DFT results

compound & space group & case & experimental value & theory & result \\
\hline
wurtzite CdO & P63mc & +3% biaxial strain in the (11-20) plane & unstrained CdO (Fm-3m): volume 12.94 Å³/atom (diffraction) & GGA-PBE & volume 17.2 Å³/atom \\
GeZnO$_{2}$ & R$\bar{3}$m, rhombohedral & - & - & r²SCAN & density 6.186 g/cm³; mean distance to the nearest neighbour 2.227 Å; lattice constant a 3.151 Å; lattice constant c 31.85 Å; mean distance from the Ge site to its 6 nearest neighbours 2.344 Å \\